Calculated properties

HSE06@PBE run on tetragonal O3W in P4/ncc finished: calculated smallest direct gap = 2.387 eV; vs expt.: O3W (P21/c): smallest direct gap = 3.5 eV (direct optical gap, photoelectrochemical)
optB88-vdW run on AlGaInS6Sc in R3 finished: calculated smallest direct gap = 1.726 eV
HSEsol run on IIn, isolated sheet, -1.6% in-plane biaxial strain finished: calculated smallest direct gap = 2.540 eV
PBE run on BaO6PbZr2 in P4/mmm finished: calculated smallest direct gap = 3.371 eV
PBE+D3(BJ) run on GeS2-II, (110) biaxial strain, ε = -0.5% finished: calculated smallest direct gap = 2.497 eV
PBEsol run on In2GaAlSb4 in Pm, -1.6% biaxial strain in the (100) plane (remark: doubtful: the gap is so narrow that the bands may be crossed or inverted) finished: calculated smallest direct gap = 0.092 eV
LDA run on ordered Ge0.5Si2.5N4 in I-4 finished: calculated smallest direct gap = 3.747 eV
PBE run on ordered LiGa0.5Al0.5O2 in C2221, (001) biaxial strain, ε = +2% finished: calculated smallest direct gap = 3.721 eV
HSE06@PBE run on Al3As7Ga3In in Cm finished: calculated smallest direct gap = 1.587 eV
r²SCAN+rVV10 run on high quartz (O2Si), (0001) biaxial strain, ε = -1.6% finished: calculated smallest direct gap = 6.285 eV; vs expt.: unstrained O2Si (P42/mnm): optical gap = 8.75 eV (single crystal, 290 K, optical absorption threshold)
GW (G₀W₀@PBE) run on tetragonal O2Zr, -1.5% strain applied along the [001] axis finished: calculated smallest direct gap = 5.476 eV; vs expt.: O2Zr (tetragonal, P42/nmc): smallest direct gap = 5.87 eV (film, nanostructure, 5 nm layers in Al2O3 nanolaminate, Al2O3 absorption subtracted, optical transmission and reflection)
HSE06 run on Bi2Sb2S3Te3 in R3m, +2% biaxial strain in the (001) plane (remark: doubtful: the step to a band edge, which was taken from another method's bands, may not hold here) finished: calculated smallest direct gap = 0.478 eV
PBE run on LaY2ScO6 in R3, +1% uniaxial strain along [11-20] finished: calculated smallest direct gap = 4.418 eV
HSE06@PBE run on ordered Ga0.5Al0.5Sb in R3m finished: calculated smallest direct gap = 0.626 eV
PBE run on GeSi2 in P-3m1, uniaxial [1-100] strain of +2.4%, laterally clamped finished: calculated smallest direct gap = 0.947 eV
GW (G₀W₀@PBE) run on HfZrSi2O8 in I-4, +2% uniaxial strain along [001] finished: calculated smallest direct gap = 6.603 eV